Simulation summary

As measured, BaF2 (Fm-3m) has a volume of 19.86 Å³/atom (diffraction). We ran PET-OMAD-S (machine-learned potential) on fluorite-type BaF₂ and found that its V/N is 19.5 Å³/atom.

When VGeSi in No. 107 (in the WGeSi lattice) is calculated with PBEsol, the room-temperature resistivity is 14.3 uOhm cm.

When fluorite-type CoSi2 in Fm-3m (+1.5% uniaxial strain along [001], other dimensions held) is calculated with GFN1-xTB (tight binding), the energy relative to the unstrained structure is 2.071 meV atom⁻¹ and the longitudinal stress in uniaxial tension (+) or compression (−) is 3.041 GPa.

We ran PBEsol on GaAlN2 in P4/mmm (-3% uniaxial strain along [001]) and found that its V/N is 8.8 Å³/atom.